crystal & space group & case & experiment & theory & remark & result \\
\hline
bcc elemental iron & No. 229 & - & volume 11.64 Å³/atom (10 K, diffraction) & EAM (force field) & - & volume 11.8 Å³/atom \\
cubic SrTiO3 & Pm-3m & - & volume 11.85 Å³/atom (diffraction) & rigid-ion Morse (force field) & - & volume 12.1 Å³/atom \\
NiPtFe$_2$ & No. 123 & 1/1 superlattice & - & MS2 & - & formation energy -0.15 eV/atom \\
TiTa$_2$VC$_2$ & No. 6 & - & - & r²SCAN & - & lattice constant a 4.838 Å; lattice constant b 3.072 Å; lattice constant c 5.202 Å; density 10.45 g/cm³; mean distance to the nearest neighbour 2.098 Å; β of the conventional cell 94.69 ° \\
W$_3$Re & No. 131 & - & - & MACE-MPA-0 (machine-learned potential) & - & bulk modulus 327 GPa \\
ordered Cd$_{0.25}$Mg$_{0.75}$Se & No. 8 & - & - & r²SCAN & - & calculated band gap 2.55 eV \\
ordered Sn$_{0.25}$Ge$_{0.75}$S$_{0.5}$Te$_{0.5}$ & No. 6 & - & - & rev-vdW-DF2 & - & hole mass (harmonic mean over directions) 0.733 m_e \\
InGaSe2 & - & sheet & - & HSE06 & doubtful & electron affinity 4.09 eV \\
ordered In$_{0.5}$Ga$_{0.5}$S & - & two-dimensional (2D) nanosheet, bilayer, parallel stacking, S over S & - & PBE+D3(BJ) & doubtful & ionization energy 5.79 eV \\
ferroelectric LiNbO3 & R3c & - & volume 10.55 Å³/atom (diffraction) & MACE-MPA-0 (machine-learned potential) & - & volume 11.2 Å³/atom \\
bismuth(III) telluride (Bi$_2$Te$_3$) & - & two-dimensional (2D) nanosheet & - & HSE06 & - & electron affinity 4.21 eV \\
Ni$_4$Co & No. 87 & - & - & revTPSS & - & density of states within about 0.4 eV of the Fermi level 1.228 states/eV per atom; spin polarisation near the Fermi level -69.47 %; largest spin moment on one atom 1.745 μB \\